NbCo2Al6 [Fmmm]; DFT (PBEsol); volume: 14.0 A^3/atom
Ti3Si4C7 [R3m], at 4.5 GPa; DFT (PBEsol); volume: 11.1 A^3/atom
Mg6SiGe3 [Imma]; r2SCAN meta-GGA; volume: 19.5 A^3/atom
Ti2Sn [P63/mmc], -1.2% biaxial strain in the (10-10) plane; HSE06 hybrid DFT; volume: 17.6 A^3/atom; vs experimental value: unstrained Ti2Sn (P63/mmc): volume = 17.81 Å³/atom (diffraction)
MgPt4Zn3 [I4/mmm], +2.4% biaxial strain in the (100) plane; SOGGA; volume: 14.4 A^3/atom
Mg3In2O6 [R3m]; HSE06 hybrid DFT; volume: 12.7 A^3/atom
TiW3S6Se2 [R-3m]; AM05; volume: 17.8 A^3/atom
BaMg2Au3 [P4/mmm]; PET-OMat-S (machine-learned potential); volume: 22.3 A^3/atom
CaHfSiO5 [C2/c]; r2SCAN meta-GGA; volume: 12.6 A^3/atom
MgGd3O [R-3m]; r2SCAN meta-GGA; volume: 23.3 A^3/atom
chalcopyrite ZnGeAs2; DFT (PBEsol); volume: 22.4 A^3/atom; vs experimental value: volume = 22.40 Å³/atom (diffraction)
hexagonal diamond Si [P63/mmc], (11-20) biaxial strain, ε = -1.2%; DFT-LDA; volume: 19.3 A^3/atom; vs experimental value: unstrained Si (Fd-3m): volume = 20.02 Å³/atom (diffraction)
Sn2SbTe2Se [Pm]; r²SCAN+rVV10; volume: 31.7 A^3/atom
β-InSe [P63/mmc], -2% biaxial strain in the (0001) plane; r²SCAN+D4; volume: 29.1 A^3/atom
Ta2MnPd9 [I4/mmm], +1.2% uniaxial strain along [100]; HSE06 hybrid DFT (remark: not the ground state); volume: 15.2 A^3/atom
InGaZnO4 [R3m]; DFT (PBEsol); volume: 11.7 A^3/atom
LaSiBi2 [P4/mmm]; DFT (PBEsol); volume: 26.6 A^3/atom
Mg4Be3S6Se [R3m]; DFT (PBEsol); volume: 19.2 A^3/atom
Cr5Al2CN2 [R-3m]; DFT (PBEsol) (remark: not the ground state); volume: 10.3 A^3/atom
Cu5Sn [C2/m]; DFT (PBEsol); volume: 13.0 A^3/atom
SnGeSi4N8 [Pm], +0.5% uniaxial deformation along [100]; r2SCAN meta-GGA; volume: 11.6 A^3/atom
CaAg [Pm-3m]; DFT-LDA; volume: 22.8 A^3/atom; vs experimental value: CaAg (Cmcm): volume = 27.22 Å³/atom (diffraction)
Y2ScInP4 [I-4m2]; DFT (PBEsol); volume: 20.9 A^3/atom
SrCoPdO6 [P312]; DFT (PBEsol); volume: 12.9 A^3/atom